DFT results

## CaC2-type CaO2
PBE results
density: 3.118 g/cc
⟨d_NN⟩: 1.824 Å
cell parameter a: 3.286 Å
cell length c: 7.111 Å
mean distance between the calcium site and the 10 closest atoms: 2.515 Å
lab value: density 3.23 g/cm³, a = 3.54, c = 5.91 Å (C11)

## VTaS5 in Pm, under 0.5 GPa
PBE results
V/N: 21.7 Å³ per atom

## hcp Re in P63/mmc
LDA results
V/N: 14.3 Å³ per atom
lab value: volume 14.71 Å³/atom (diffraction)

## ordered InGa0.5Al0.5Se3 in P-6m2
LDA results
E_f: -0.46 eV/atom